Calculated properties

Crystal & Symmetry & System & Theory & Remark & Result & measured \\
\hline
Nb3CrS6 & P6_322 & ferromagnetic order & DFT (PBEsol) & - & spin polarisation near the Fermi level 48.97 % & - \\
Mg3CuS4 & P-6m2 & - & DFT (PBEsol) & - & spin polarisation near the Fermi level -30.99 % & - \\
TiBi3Te6 & - & nanosheet & DFT (PBEsol) & doubtful: the average over energy may be far from the value at the Fermi level itself, and can even change the other way & spin polarisation near the Fermi level 93.81 % & - \\
NiCo2Fe2 & I4mm & - & DFT-LDA & - & spin polarisation near the Fermi level 9.55 %; largest spin moment on one atom 1.742 μB & - \\
ZnCuMg2O4 & P4/mmm & in the unit cell of Mg2CdZnO4 & r2SCAN meta-GGA & doubtful & spin polarisation near the Fermi level -44.00 %; largest spin moment on one atom 0.604 μB & - \\
YCoS3 & Pm-3m & - & DFT (PBEsol) & doubtful & spin polarisation near the Fermi level -29.38 %; largest spin moment on one atom 0.263 μB & - \\
CoRu & R-3m & - & DFT (PBE) & not the ground state; doubtful & spin polarisation near the Fermi level -14.24 %; largest spin moment on one atom 1.099 μB & - \\
Mn3Pt & Pm-3m & in the unit cell of PtNi3 & DFT (PBEsol) & - & spin polarisation near the Fermi level 15.91 %; largest spin moment on one atom 0.558 μB & Mn3Pt (Pm-3m): ordered moment = 3 μB (for Mn, give or take 0.3, at 77 K, by neutron diffraction, on a powder) \\
β-H2CoO2 & - & - & r2SCAN meta-GGA & - & spin polarisation near the Fermi level -100 %; largest spin moment on one atom 2.654 μB & - \\
SmSbTe & P4/nmm & in the unit cell of LaSbTe & WC & - & spin polarisation near the Fermi level 81.00 %; largest spin moment on one atom 5.509 μB & - \\
SrBeTiPb2 & P4/nmm & -0.75% biaxial strain in the (001) plane & DFT (PBEsol) & - & spin polarisation near the Fermi level -12.69 % & - \\
Cr2Te3 & P-31c & +3% biaxial strain in the (0001) plane & DFT (PBEsol) & - & spin polarisation near the Fermi level 61.57 %; largest spin moment on one atom 3.090 μB; energy relative to the unstrained cell 11.60 meV/atom; mean in-plane stress, positive in tension 2.553 GPa & unstrained Cr2Te3 (trigonal, Cr-deficient NiAs-type, P-31c): ordered moment = 2.6 μB (for Cr, neutron diffraction) \\
NiSrOS & Pmmm & - & revPBE & doubtful & spin polarisation near the Fermi level -74.48 %; largest spin moment on one atom 0.861 μB & - \\
magnetite (Fe3O4) & - & ε_biax = -0.8% in the (001) plane & DFT (PBEsol) & doubtful: the average over energy may be far from the value at the Fermi level itself, and can even change the other way & spin polarisation near the Fermi level -73.31 % & - \\
Pt4GeV & P-6m2 & ε_biax = +1.2% in the (0001) plane & r2SCAN meta-GGA & - & spin polarisation near the Fermi level 46.47 %; largest spin moment on one atom 1.680 μB; energy relative to the unstrained cell 5.159 meV/atom; mean in-plane stress, positive in tension 4.626 GPa & - \\
VGaO2Se2 & P-6m2 & in the unit cell of InVO2Se2 & PBE+D3(BJ) & - & spin polarisation near the Fermi level -32.74 %; largest spin moment on one atom 0.438 μB & - \\
VTe2 & - & nanosheet, under an in-plane biaxial strain of +1% & DFT (PBEsol) & - & spin polarisation near the Fermi level -20.79 %; energy relative to the unstrained cell 0.777 meV/atom; mean in-plane stress, positive in tension 0.648 N/m & - \\
Heusler SnCo2Ti & Fm-3m & - & DFT (PBEsol) & doubtful: the average over energy may be far from the value at the Fermi level itself, and can even change the other way & spin polarisation near the Fermi level 57.01 % & - \\
CaCu5-type Ni5La & - & ε_biax = +3% in the (11-20) plane & DFT (PBEsol) & - & spin polarisation near the Fermi level -31.82 %; largest spin moment on one atom 0.329 μB; energy relative to the unstrained cell 17.28 meV/atom; mean in-plane stress, positive in tension 6.629 GPa & - \\
CoAgCs2F6 & Fm-3m & - & DFT-LDA & - & spin polarisation near the Fermi level -68.69 %; largest spin moment on one atom 2.450 μB & - \\
TaV2MoSe6 & R3 & +0.75% biaxial strain in the (0001) plane & DFT (PBE) & doubtful: the average over energy may be far from the value at the Fermi level itself, and can even change the other way & spin polarisation near the Fermi level 17.25 % & - \\
B2 FeCo & Pm-3m & - & DFT (PBE) & - & spin polarisation near the Fermi level -56.62 %; shear modulus (Hill average) 91.52 GPa; Young's modulus (Hill average) 236.6 GPa; elastic constant C11 263.4 GPa; elastic constant C12 153.2 GPa; elastic constant C44 128.5 GPa & - \\
RuTiSr2O6 & P4/mmm & - & DFT (PBEsol) & doubtful & spin polarisation near the Fermi level 21.76 %; largest spin moment on one atom 0.462 μB & - \\
InCuCo2 & P3m1 & - & LAK & doubtful & spin polarisation near the Fermi level -69.55 % & - \\
V3SnS8 & - & sheet & DFT (PBEsol) & - & spin polarisation near the Fermi level 51.65 %; largest spin moment on one atom 0.890 μB & - \\
CoNaCs2F6 & Fm-3m & - & r2SCAN meta-GGA & - & spin polarisation near the Fermi level -100 %; largest spin moment on one atom 3.123 μB & - \\
ReK2F4Cl2 & P4/mmm & - & DFT (PBE) & - & spin polarisation near the Fermi level -3.17 %; largest spin moment on one atom 2.858 μB & - \\
CeAu4Si2 & Cmmm & +3% biaxial strain in the (100) plane, other dimensions held & DFT (PBE) & - & spin polarisation near the Fermi level 70.37 %; largest spin moment on one atom 0.716 μB; mean in-plane stress, positive in tension 6.419 GPa & - \\
CuF2 & - & nanosheet, in the unit cell of AgF2 & DFT (PBEsol) & - & spin polarisation near the Fermi level -16.28 %; largest spin moment on one atom 0.636 μB & - \\
CaFeOS & Cmcm & - & DFT (PBE) & doubtful & spin polarisation near the Fermi level -91.91 %; largest spin moment on one atom 3.028 μB & - \\
Ti3WO8 & C2/m & (001) plane strained biaxially by +2%, remaining dimensions unchanged & DFT (PBEsol) & doubtful: the run may have ended in a false, metastable or unconverged electronic or spin state & spin polarisation near the Fermi level 13.91 %; largest spin moment on one atom 0.156 μB & - \\
Ag2PtCeMg4 & R-3m & -0.5% strain applied along the [11-20] axis & DFT (PBEsol) & - & spin polarisation near the Fermi level 63.25 %; largest spin moment on one atom 0.782 μB; energy relative to the unstrained cell 0.108 meV/atom; uniaxial stress, positive in tension -0.282 GPa & - \\